{"formula": "orthorhombic ordered Mg₀.₆Hg₀.₄O", "sg": "Immm", "xc": "DFT (PBEsol)", "volume [Å³ per atom]": 11.6}
{"formula": "Mg2Hg4STe5", "sg": "P3m1", "xc": "r²SCAN+rVV10+SOC", "volume [Å³ per atom]": 32.3}
{"formula": "monoclinic CuBi₂F₈", "sg": "C2/m", "xc": "DFT (r2SCAN)", "volume [Å³ per atom]": 14.2}
{"formula": "tetragonal Ba₂BeN₂", "sg": "I4/mmm", "xc": "DFT (r2SCAN)", "volume [Å³ per atom]": 20.4}
{"formula": "tetragonal BaCaGa", "sg": "P4/nmm", "xc": "DFT (r2SCAN)", "volume [Å³ per atom]": 36.0}
{"formula": "trigonal CsGaSbH", "sg": "P3m1", "xc": "optB88-vdW", "volume [Å³ per atom]": 29.1}
{"formula": "Ga3B2NP4", "sg": "R3m", "xc": "DFT (r2SCAN)", "volume [Å³ per atom]": 14.9}
{"formula": "Pb2SSe", "sg": "I41/amd", "xc": "SevenNet-l3i5 (machine-learned potential)", "volume [Å³ per atom]": 28.6}
{"formula": "tetragonal LiAuMoO₄", "sg": "I-4", "xc": "DFT (r2SCAN)", "volume [Å³ per atom]": 15.5}
{"formula": "hexagonal ScSb", "sg": "P6₃/mmc", "xc": "PET-OMAD-S (machine-learned potential)", "volume [Å³ per atom]": 30.2, "measured": "ScSb (Fm-3m): volume 24.87 Å³/atom (diffraction)"}
{"formula": "Pb2SnSiAs4", "sg": "I-4", "xc": "DFT (PBEsol)", "remark": "doubtful: it relaxed to a cell whose proportions differ from the given one's by over 8%", "volume [Å³ per atom]": 26.2}
{"formula": "rhombohedral In₃B₂NP₄", "sg": "R3m", "xc": "hybrid DFT (HSE06)", "volume [Å³ per atom]": 17.6}
{"formula": "SnHfO3", "sg": "R3m", "xc": "PET-OMAD-S+D3(BJ) (machine-learned potential)", "volume [Å³ per atom]": 13.8}
{"formula": "monoclinic Ga₃AlN₃Sb", "sg": "Cm", "case": "(001)-plane biaxial strain: +1.2%", "xc": "DFT (PBEsol)", "volume [Å³ per atom]": 14.5}
{"formula": "hexagonal HgP₂", "sg": "P6₃/mmc", "xc": "HSE06+D3(BJ)", "volume [Å³ per atom]": 21.0}
{"formula": "trigonal ordered Ta₀.₅Nb₀.₅SiC₂", "sg": "P3m1", "xc": "TM", "volume [Å³ per atom]": 12.1}